F$_{6}$MnNaV [P312]; r2SCAN; maximum site-projected spin moment 4.609 μ_B
BaLiS$_{3}$Y [P2$_{1}$/m]; MACE-MPA-0 (machine-learned potential); bulk modulus B 46 GPa
BiSc$_{4}$Se$_{3}$ [P2/c]; SevenNet-0 (machine-learned potential); maximum phonon frequency at Γ (simulation cell) 220.9 cm^-1; energy relative to the I4/mmm ordering -52.38 meV/atom
Fe$_{4}$IrTi [F$\bar{4}$3m], ↑↑↓↓ spin order; r2SCAN (remark: doubtful); ΔE vs. the FM-start solution 372.3 meV per Fe atom
FeMn$_{3}$Ru$_{12}$ [Im$\bar{3}$m]; PBEsol+DMFT; maximum PM-phase persistent d-shell moment 1.500 μ_B; highest instantaneous on-site magnetic moment of the d electrons 2.531 μ_B; quasiparticle mass renormalization 2.045
A15 niobium stannide, biaxially strained by -3% in the (110) plane; HSE06 (remark: doubtful: the cells may differ in a second way, such as a distortion that only some of them made, so their differences needn't come from the stated change); electronic density of states near the Fermi level (within about 0.2 eV) 0.783 states/eV per atom
Cd$_{2}$SSe$_{4}$Zn$_{3}$ [R3m]; HSE06; lattice parameter along the a axis 4.111 Å; unit cell dimension c 50.63 Å; volumetric mass density 5.169 g/cm3; mean nearest-neighbour distance 2.466 Å
S$_{2}$Sc$_{4}$SeTe$_{3}$ [Imm2]; MACE-MPA-0 (machine-learned potential); formation energy from the elements -1.15 eV atom⁻¹
InSeBr (indium selenide bromide) [P2$_{1}$/m]; SCAN; CBM effective mass 0.22 m_0
CdPb2ZnO4 [Imm2], at 7.5 GPa; r2SCAN; maximum distance from Pb to its first-shell neighbors 2.310 Å; volume strain ε$_{V}$ -19.92 %
As$_{3}$Ge$_{2}$PZn$_{2}$ [P1], -1% uniaxial strain parallel to [100]; r2SCAN; lattice parameter along the a axis 6.771 Å; unit-cell parameter b 6.854 Å; unit cell dimension c 7.963 Å; volumetric mass density 5.055 g/cm3; mean nearest-neighbour distance 2.374 Å; shortest As–X distance (X in the first shell) 2.371 Å
Ca$_{3}$GeO [Imma]; PBEsol; V/N 20.4 Å³ per atom [measured: Ca3GeO (Pm-3m): volume 21.14 Å³/atom (diffraction)]
Al$_{2}$As$_{3}$In$_{2}$Sb [Cmmm]; PBEsol; electronic density of states near the Fermi level (within about 0.2 eV) 0.473 states/eV per atom
CH8N4O4Te [P-1]; optB88-vdW; computed E$_{gap}$ 2.76 eV
Mn2NiZnC [P4/mmm], spins 120° spiral; LDA; net magnetization 0.00 μ_B/atom
Hg$_{5}$S$_{3}$Se$_{2}$ [Cm], +1.6% uniaxial strain parallel to [010]; r2SCAN; energy relative to the unstrained structure 0.846 meV/atom; longitudinal stress in uniaxial tension (+) or compression (−) 0.633 GPa